Crystal & Symmetry & System & experiment & Functional & Volume [Å³/atom] \\
\hline
tetragonal Li2InGaSe4 & I-42m & - & - & r2SCAN meta-GGA & 24.7 \\
tetragonal Ce2Pt4ZnSn3 & P-4m2 & -1.5% isotropic strain within the (110) plane & - & DFT (PBEsol) & 20.9 \\
orthorhombic Ta4AlGa & Cmmm & - & - & DFT (PBEsol) & 16.9 \\
orthorhombic BaTi2O5 & Pnma & +1.5% isotropic strain within the (100) plane & unstrained BaTi2O5 (C2): volume 12.70 Å³/atom (293 K, diffraction) & r2SCAN meta-GGA & 13.9 \\